Computed values

Compound; Symmetry; Case; Method; Remark; Result; experiment
tetragonal Li4Ti2SnSiO10; P-4m2; -; DFT-PBEsol; -; heat of formation -2.53 eV atom⁻¹; -
orthorhombic CoNiSi2; Pmn21; (100) in-plane biaxial strain of -2%; DFT-PBE; -; "distance from cobalt to the furthest atom in its first coordination sphere 2.741 Å; strain component in the direction normal to (100) 3.647 %"; -
monoclinic VCrSe2; C2/m; -; DFT-PBE; -; "electronic density of states near the Fermi level (within about 0.4 eV) 0.629 states/eV per atom; largest on-site spin moment 3.413 Bohr magnetons"; -
rhombohedral Hf3Zr2C5; R-3m; ε_[0001] = -1%, uniaxial; DFT-PBEsol; -; cell volume per atom 12.4 Å³/atom; -
trigonal Cd2STe; P3m1; (0001) in-plane biaxial strain of +1.5%; Stillinger-Weber (force field); -; "strain energy 3.823 meV per atom; direction-averaged in-plane stress σip (positive for tension) 1.401 GPa"; -
monoclinic Hf5S6Se2Te2; Cm; -; optB88-vdW; doubtful: it includes the strain energy of another functional's geometry; heat of formation -1.57 eV atom⁻¹; -
cubic Rb4HfSe4; P-43m; -; MACE-MPA-0 (machine-learned potential); -; "GH 8.87 GPa; polycrystalline Young's modulus (Hill) 22.28 GPa; C11 29.13 GPa; C12 8.19 GPa; C44 7.94 GPa"; -
half-Heusler yttrium platinum bismuthide; -; ε_[111] = -2%, uniaxial; PET-MAD-S 1.6+D3(BJ) (machine-learned potential); -; lowest optical phonon frequency at Γ (imaginary shown as negative) 114.0 cm^-1; -
monoclinic SnGeSi4N8; Pm; (001) in-plane biaxial strain of -1%; DFT-PBEsol; -; hole effective mass mh* harmonically averaged over directions 1.674 m_e; -
tetragonal strontium hydride bromide (SrHBr); P4/nmm; using the SrHI cell parameters; PBE+D3(BJ); without LO-TO splitting; ω_max(Γ) 882 cm^-1; -
W3MoS7Te; -; 2D sheet, strained -1.2% along both in-plane axes; DFT-r2SCAN; -; "nearest-neighbor distance averaged over all atoms 2.422 Å; thickness d from the bottommost to the topmost atom 3.645 Å; minimum distance from Mo to its nearest neighbors 2.393 Å; distance from molybdenum to the furthest atom in its first coordination sphere 2.412 Å"; -
trigonal Y2GaAl3N6; P3m1; -; PET-OMAD-S+D3(BJ) (machine-learned potential); -; heat of formation -1.27 eV atom⁻¹; -
tetragonal K2MgH4; I4/mmm; -; AM05; -; cell volume per atom 15.7 Å³/atom; volume 15.82 Å³/atom (diffraction)
orthorhombic Bi2PbZrO6; Pmm2; -; DFT-PBE; -; calculated band gap Eg 0.88 eV; -
monoclinic WMo6CrN8; Pm; (001) in-plane biaxial strain of -2%; DFT (LDA); -; "a-axis lattice constant 4.751 Å; b-axis length 2.743 Å; c-axis lattice parameter 11.30 Å; volumetric mass density 10.41 g/cm³; nearest-neighbor distance averaged over all atoms 2.091 Å; minimum distance from N to its nearest neighbors 2.034 Å"; -
trigonal Si6GeSn5; P3m1; -; DFT-PBE; -; "a-axis lattice constant 4.215 Å; c-axis lattice parameter 20.92 Å; volumetric mass density 4.305 g/cm³; nearest-neighbor distance averaged over all atoms 2.503 Å; minimum distance from Sn to its nearest neighbors 2.600 Å; distance from tin to the furthest atom in its first coordination sphere 2.866 Å"; -
Sc3InN4; Pmmm; -; DFT-PBE; -; heat of formation -1.32 eV atom⁻¹; -
TiPbS2Se2; P3m1; -; rev-vdW-DF2; -; "a-axis lattice constant 3.684 Å; c-axis lattice parameter 11.86 Å; volumetric mass density 5.682 g/cm³; nearest-neighbor distance averaged over all atoms 2.615 Å; minimum distance from Ti to its nearest neighbors 2.463 Å; distance from titanium to the furthest atom in its first coordination sphere 2.623 Å"; -
orthorhombic lead zirconate (PbZrO3); Cmcm; -; DFT-PBEsol; -; "volumetric mass density 8.241 g/cm³; nearest-neighbor distance averaged over all atoms 2.185 Å; a-axis lattice constant 8.166 Å; b-axis length 8.270 Å; c-axis lattice parameter 8.269 Å; mean radius of the first coordination shell around the lead site 2.759 Å"; PbZrO3 (Pbam): density 8.3 g/cm³
cubic carbon (C); Fd-3m; -; rev-vdW-DF2; -; "VRH Poisson's ratio 0.069; HV (empirical estimate) 78.33 GPa; polycrystalline longitudinal sound velocity 17.93 km/s; isotropic aggregate VS 12.19 km/s; Debye characteristic temperature from elastic data 2214 K"; Poisson's ratio 0.07 (diamond, CVD), Vickers hardness 7000 kgf/mm² (diamond), longitudinal speed of sound 18000 m/s (diamond, average value), transverse speed of sound 12.3 km/s (diamond, derived from measured elastic constants), Debye temperature 2230 K (diamond)
monoclinic Cs2Ag2SiGeO6; C2; -; MACE-MPA-0+D3(BJ) (machine-learned potential); -; lowest optical phonon frequency at Γ (imaginary shown as negative) 38.07 cm^-1; -
half-Heusler DyPtBi; -; (001) in-plane biaxial strain of +0.5%; PET-OMat-S (machine-learned potential); -; "strain energy 0.555 meV per atom; direction-averaged in-plane stress σip (positive for tension) 0.703 GPa"; -
KNaH2S2; Pm; -; DFT-r2SCAN; -; static k value 10.9; -
tetragonal KLaMoO4; P4/nmm; -; DFT-PBEsol; -; "electronic density of states near the Fermi level (within about 0.4 eV) 0.467 states/eV per atom; spin polarization near EF 36.94 %; GH 43.78 GPa; polycrystalline Young's modulus (Hill) 114.4 GPa; C11 203.8 GPa; C12 52.66 GPa"; -
trigonal PbSiGe2; P3m1; (0001) in-plane biaxial strain of -1.6%; PET-OMAD-S (machine-learned potential); -; cell volume per atom 25.5 Å³/atom; -
PdSeS; Pca21; -1.5% biaxial strain in the (010) plane; rev-vdW-DF2; doubtful: the gap is so narrow that the bands may be crossed or inverted; calculated band gap Eg 0.04 eV; unstrained PdSeS (alloy, Pbca): band gap 0.65 eV
tetragonal ZrCuAl2; P4/nmm; -; DFT-PBEsol; without LO-TO splitting; ω_max(Γ) 333 cm^-1; -
rhombohedral FePSe3; R-3; (0001) in-plane biaxial strain of -1%; DFT-PBEsol; doubtful; electronic density of states near the Fermi level (within about 0.2 eV) 0.540 states/eV per atom; -
tetragonal Fe2CoNi; P4/mmm; ε_[001] = -0.5%, uniaxial; DFT (LDA); -; "a-axis lattice constant 2.854 Å; c-axis lattice parameter 5.186 Å; volumetric mass density 9.012 g/cm³; nearest-neighbor distance averaged over all atoms 2.398 Å; minimum distance from Fe to its nearest neighbors 2.398 Å; distance from iron to the furthest atom in its first coordination sphere 2.854 Å"; -
monoclinic SnSiO4; C2; (001) in-plane biaxial strain of -3%; MACE-MPA-0 (machine-learned potential); -; "strain energy 5.598 meV per atom; direction-averaged in-plane stress σip (positive for tension) -1.584 GPa"; -
A-type Y2O3; P-3m1; -; DFT-PBE; -; "isotropic aggregate VS 2.791 km/s; Debye characteristic temperature from elastic data 390.5 K"; Y2O3 (Ia-3): transverse speed of sound 3.712 km/s (polycrystal, 99.7% dense, ultrasonic), Debye temperature 460 K (approximate)
CaPtZnGa; R3m; -; DFT-PBE; -; "electronic density of states near the Fermi level (within about 0.2 eV) 0.491 states/eV per atom; average Fermi velocity 5.651 10⁵ m/s"; -